DFT results

When Pt4NiCu3 in P4/mmm (+3% uniaxial strain along [100]) is calculated with MVS, the calculated E_gap is 0.00 eV.
We ran TM on CrPd₉Au₂ in I4/mmm, no. 139 (remark: doubtful) and found that its total magnetic moment per atom is 0.28 μB/atom.
We ran HSE06+BSE on Ca₂SnO₄ in Pbam, no. 55 and found that its refractive index n at 589 nm with electron-hole interaction is 1.975.
We ran hybrid DFT (HSE06) on RbCrSe2 in C2/c (remark: doubtful: it relaxed to a cell whose proportions differ from the given one's by over 8%) and found that its maximum site-projected spin moment is 2.988 μ_B.
When AlNbO4 in P21212 (+1% biaxial strain in the (100) plane) is calculated with optPBE-vdW, the volume is 10.6 Å³/atom.
When MgCd₂Zn₂O₅ in I4̄m2, no. 119 (under biaxial strain of +0.8% in the (001) plane) is calculated with MACE-MPA-0 (machine-learned potential), the E_strain is 0.427 meV/atom and the mean biaxial stress (tension positive) is 0.602 GPa.
We ran HSEsol on CdHg4Se2Te3 in C2/m (at 1.5 GPa) and found that its calculated E_gap is 0.00 eV.
We ran DFT (r2SCAN) on KSrBi in P4/nmm, no. 129 and found that its median energy of optical transitions is 3.319 eV.
We ran HSE06+D3 on Ge₂S₃H₂ in R3̄, no. 148 (at 4.5 GPa) and found that its calculated minimum direct energy gap is 3.329 eV.
We ran DFT-PBEsol on TiTaFeNi in F4̄3m, no. 216 and found that its elastic-constant Debye temperature TD is 246.8 K.
When HfSnPt2Te8 in C2/m is calculated with r²SCAN+rVV10, the formation enthalpy is -0.49 eV/atom.
When Rb₄HfO₄ in I4̄2m, no. 121 is calculated with hybrid DFT (HSE06), the formation enthalpy is -1.99 eV/atom.
We ran WC on Ge₂CuS₃ in P3̄m1, no. 164 and found that its electronic density of states near the Fermi level (within about 0.2 eV) is 0.368 states/eV per atom.
We ran CHGNet 0.3.0 (machine-learned potential) on LiBiSi₂O₆ in R3, no. 146 and found that its volume is 9.4 Å³/atom.
When CaO₂ in Pna2₁, no. 33 is calculated with DFT-PBEsol, the formation enthalpy is -2.09 eV/atom. Experiment gives CaO2 (CaC2 type, I4/mmm) a formation enthalpy of -157.5 kcal/mol (298 K).
When YMn₂Co₂ in I4/mmm, no. 139 is calculated with TM (remark: not the ground state), the total magnetic moment per atom is 1.07 μB/atom.
When HgZn₇S₇Se in P3m1, no. 156 is calculated with PBEsol+D3(BJ), the formation enthalpy is -0.75 eV/atom.
When InAlS₂ in Cm, no. 8 is calculated with SCAN, the hole effective mass (harmonic mean over directions) is 0.386 m_0.
We ran DFT-PBEsol on SrPdSi₂ in Cmcm, no. 63 and found that its volume is 19.6 Å³/atom.
When Fe₂PtPd₄Ni₅ in Pm, no. 6 is calculated with DFT-PBEsol, the volume is 12.5 Å³/atom.
When YNiCu in Pmma (+1% biaxial strain in the (100) plane) is calculated with hybrid DFT (HSE06), the volume is 18.1 Å³/atom.
When Na₄Mn₃ZnF₁₂ in Im3̄m, no. 229 is calculated with PBE+U, the total magnetic moment per atom is 0.25 μB/atom.
When ZrMo₂S₈ in P3̄m1, no. 164 is calculated with rev-vdW-DF2 (remark: doubtful), the CBM effective mass is 0.79 m_0.
When FeNi₇ in P6̄m2, no. 187 is calculated with MACE-MPA-0 (machine-learned potential), the isotropic shear modulus μ (Hill approximation) is 88.33 GPa, the VRH Young's modulus is 231.6 GPa, the C11 is 337.5 GPa, the C12 is 158.4 GPa, the C13 is 118.3 GPa and the C33 is 374.4 GPa.
We ran DFT-PBEsol on C₁₃H₁₁Br₂N₂Sb in Cm, no. 8 and found that its volume is 13.2 Å³/atom. Measurements on it find a volume of 12.23 Å³/atom (120 K, diffraction).
When ScAl₂GaN₄ in Cmmm, no. 65 is calculated with DFT (r2SCAN), the hole effective mass (harmonic mean over directions) is 0.601 m_0.
We ran DFT-PBEsol on Ti₂Cr₆C₄AsP₃ in Cm, no. 8 (with the lattice vectors of Ti₂V₆C₄AsP₃) and found that its electronic density of states near the Fermi level (within about 0.4 eV) is 0.808 states/eV per atom, its spin polarisation of the electronic states near the Fermi level is 18.60 % and its maximum site-projected spin moment is 1.180 μ_B.
We ran r²SCAN+SOC on Zr₂CoNiSi₂ in C2/m, no. 12 (uniaxial strain ∥ [100]: -0.75%) and found that its electronic density of states near the Fermi level (within about 0.2 eV) is 0.525 states/eV per atom.
When Pt₁₂FeNi₂ in I4/m, no. 87 is calculated with PBEsol+DMFT, the maximum dynamically screened moment of a d shell in the paramagnetic state is 2.801 μ_B and the instantaneous d-shell moment (maximum over sites) is 2.965 μ_B.
We ran hybrid DFT (HSE06) on MnFeSn in Pnma, no. 62 and found that its calculated E_gap is 0.00 eV.
When ZrHg₂Sb in I4̄m2, no. 119 (under biaxial strain of -1.6% in the (001) plane) is calculated with DFT (LDA), the electronic density of states near the Fermi level (within about 0.2 eV) is 0.454 states/eV per atom, the average Fermi velocity is 4.750 10⁵ m/s, the E_strain is 5.875 meV/atom and the mean biaxial stress (tension positive) is -3.089 GPa.
When Mn₂B in I4/mcm, no. 140 (uniaxial strain ∥ [100]: +1.5%) is calculated with BEEF-vdW, the electronic density of states near the Fermi level (within about 0.2 eV) is 0.902 states/eV per atom, the E_strain is 2.324 meV/atom and the uniaxial stress (tension positive) is 5.671 GPa.